| compound | symmetry | case | lab value | theory | result |
|---|---|---|---|---|---|
| Hf₄SSe₉Zr | P3m1, #156 | - | - | r2SCAN+D3(BJ) | lattice constant a 3.747 Å; lattice constant c 30.83 Å |
| AlNbO₄ (aluminum niobate) | P2/c, #13 | - | - | r2SCAN | lattice constant a 4.541 Å; lattice constant b 5.450 Å; lattice constant c 4.867 Å |
| Hf4AlC2Se | P-6m2 | - | - | r2SCAN | lattice constant a 3.349 Å; lattice constant c 13.35 Å |
| Ca₂MoN₃ | P1̄, #2 | - | - | r2SCAN | lattice constant a 5.766 Å; lattice constant b 5.920 Å; lattice constant c 6.494 Å |
| Co₃Ru₃W₂ | P6̄m2, #187 | vanadium substitutional on W (site 2 of 2), 1-in-6 replacement | - | r2SCAN | lattice constant a 5.301 Å; lattice constant c 4.172 Å; mean distance from the doped site to its 12 nearest neighbours 2.622 Å; change in volume per atom -0.786 % |
| N₅TaW₄ | Cm, #8 | Mo substitutional on W (Mo(W)) (site 1 of 2), 1-in-12 replacement | - | r2SCAN | lattice constant a 4.975 Å; lattice constant b 14.36 Å; lattice constant c 2.881 Å; mean distance from the doped site to its 6 nearest neighbours 2.229 Å; change in volume per atom -0.029 % |
| NaLiZnTe2 | P3m1 | Rb substituting for Na, 1 in 9 | - | r2SCAN | lattice constant a 4.476 Å; lattice constant c 7.753 Å; mean distance from the doped site to its 9 nearest neighbours 3.571 Å; change in volume per atom 2.494 % |
| TiAl3-type InPd₃ | I4/mmm, #139 | - | a = 4.1, c = 7.476 Å | r2SCAN | lattice constant a 4.124 Å; lattice constant c 7.521 Å |
| S₆Se₄Sn₄Ta | P3m1, #156 | Bi substitutional on Sn (Bi(Sn)) (site 2 of 4), 1-in-12 replacement | - | r2SCAN+D3(BJ) | lattice constant a 3.680 Å; lattice constant c 30.30 Å; mean distance from the doped site to its 6 nearest neighbours 2.719 Å; change in volume per atom 0.792 % |
| zincblende zinc sulfide | - | Bi substitutional on S (Bi(S)), 1-in-16 replacement | - | r2SCAN | lattice constant a 5.444 Å; mean distance from the doped site to its 4 nearest neighbours 2.601 Å; change in volume per atom 3.103 % |
| SnTe₄Y₄ | C2/m, #12 | Cd substitutional on Y (Cd(Y)) (next to 1 Sn and 5 Te), doped with 8.33% cadmium | - | r2SCAN | lattice constant a 14.75 Å; lattice constant b 4.334 Å; lattice constant c 10.85 Å; mean distance from the doped site to its 6 nearest neighbours 3.229 Å; change in volume per atom 0.014 % |
| CuMoNbW | F4̄3m, #216 | - | - | r2SCAN | lattice constant a 6.284 Å |
| TaSn2PtSe8 | P3m1 | P substituting for Se (site 5 of 8), 1 in 32 | - | r2SCAN+rVV10 | lattice constant a 3.717 Å; lattice constant c 24.03 Å; mean distance from the doped site to its 3 nearest neighbours 2.366 Å; change in volume per atom -0.815 % |
| GeLa₂Ni₄Si₃ | P4̄m2, #115 | - | - | r2SCAN | lattice constant a 4.107 Å; lattice constant c 9.678 Å |
| Co₂Ni₉Rh | P4/mmm, #123 | - | - | PBEsol | lattice constant a 3.504 Å; lattice constant c 10.47 Å |
| Sc3Pd2Ge4 | C2/m | Al substituting for Ge (9-fold site), 1 in 12 | - | r2SCAN | lattice constant a 10.52 Å; lattice constant b 4.103 Å; lattice constant c 7.952 Å; mean distance from the doped site to its 9 nearest neighbours 2.783 Å; change in volume per atom 0.296 % |